DFT results

elpasolite (dipotassium sodium hexafluoroaluminate) was studied in GGA-PBEsol (remark: doubtful), where its directional harmonic mean hole mass ⟨1/mh*⟩⁻¹ equals 3.519 m_0.
orthorhombic ordered SnSe0.75Te0.25 (#47) was studied in GGA-PBEsol, where its volume per atom equals 28 Å³ per atom.
CaIrSn (P4/nmm) was studied in r2SCAN meta-GGA, where its lattice parameter a equals 4.424 Å, its cell parameter along the c axis equals 7.090 Å, its density equals 8.401 g cm⁻³, its ⟨dNN⟩ equals 2.823 Å, its shortest Sn nearest-neighbour distance equals 2.686 Å and its maximum distance from Sn to its first-shell neighbors equals 2.686 Å.
Within HISS, monoclinic Sr2Cd4AlInSi2 (#5) (at 1 GPa) is found to have a calculated electronic band gap of 0.0 eV.
Within HSE06 hybrid DFT, Ga4Sb3P (P-43m) is found to have a density of 5.271 g cm⁻³, a ⟨dNN⟩ of 2.515 Å, a lattice parameter a of 5.969 Å, an average distance d_avg from P to the 4 nearest atoms of 2.444 Å and an average distance d_avg from Sb to the 4 nearest atoms of 2.635 Å.
Within HSE06 hybrid DFT, monoclinic Mg3Ge2ZnO6 (#6) is found to have a calculated electronic band gap of 3.2 eV.
Within GGA-PBEsol, tetragonal Mn2CoZn (#99) (remark: doubtful) is found to have a volume per atom of 11 Å³ per atom.
Within r2SCAN meta-GGA, triclinic AgCuIn2Se2S2 (#1) is found to have a directional harmonic mean hole mass ⟨1/mh*⟩⁻¹ of 0.236 m_0, a maximum phonon frequency at Γ (simulation cell) of 304.9 cm-1 and an enthalpy of mixing ΔH_mix from the I-4 end members AgCuIn2Se4 and AgCuIn2S4 of 1.584 meV per atom.
Within GGA-PBEsol, rhombohedral Sr4Ga2Al (#166) is found to have an E_form of -0.2 eV atom⁻¹.
Within r2SCAN meta-GGA, rhombohedral titanium monofluoride (TiF) (#166) ((0001)-plane biaxial strain: -2%) is found to have a calculated electronic band gap of 0.0 eV.
Within HSE06 hybrid DFT, tetragonal BaCo2Ge2 (#139) (remark: without LO-TO splitting) is found to have an ω_max(Γ) of 313 cm-1.
Within HSE06 hybrid DFT, monoclinic Hg6S5Se (#12) is found to have a calculated electronic band gap of 0.0 eV.
Within DFT-LDA, monoclinic Hg2C2P3N (#4) (remark: doubtful: it includes the strain energy of another functional's geometry) is found to have an enthalpy of mixing ΔH_mix from the P21/c end members HgCN2 and HgCP2 of -66.46 meV per atom.
Within GGA-PBEsol, tetragonal BeCdSi2Bi4 (#82) is found to have an elastic tensor component C33 of 65.92 GPa, an elastic tensor component C44 of 28.21 GPa, a Poisson's ratio (Voigt–Reuss–Hill average) of 0.299, an aggregate compressional wave velocity VP of 3.252 km s⁻¹, a polycrystalline transverse sound velocity of 1.742 km s⁻¹ and a Debye temperature (elastic) of 186.8 K.
Within HSE06 hybrid DFT, RbNa2AgO2 (Pnnm) is found to have a volume per atom of 19 Å³ per atom.
Ti3W5 (Im-3m) was studied in HSE06 hybrid DFT, where its density of states within about 0.2 eV of the Fermi energy equals 1.049 states/eV per atom.
monoclinic Mg2Si2P3As (#5) was studied in MS1, where its volume per atom equals 22 Å³ per atom.
Within HSE12s, rhombohedral MgSnTe2 (#166) (at 1 GPa) is found to have a volume per atom of 29 Å³ per atom.
tetragonal W2Ir3Zn (#123) was studied in r2SCAN meta-GGA, where its ρ(300 K) equals 9 micro-ohm cm.
hexagonal EuAgBi (#186) was studied in HSE06 hybrid DFT, where its volume per atom equals 29 Å³ per atom. Measurements on EuAgBi (P63/mmc) find a volume of 27.94 Å³/atom (diffraction).
Within HISS+SOC, Zn2CuAs (Fm-3m) is found to have a calculated electronic band gap of 0.0 eV.
Within GGA-PBEsol, hexagonal ScTiN (#187) is found to have a bulk modulus B of 133 GPa.
Within GGA-PBEsol, trigonal MgSnTeO6 (#149) is found to have a bulk modulus B of 117 GPa.
ZrIrCu (Cmcm) (at 10 GPa) was studied in r2SCAN meta-GGA (remark: without LO-TO splitting), where its ω_max(Γ) equals 252 cm-1.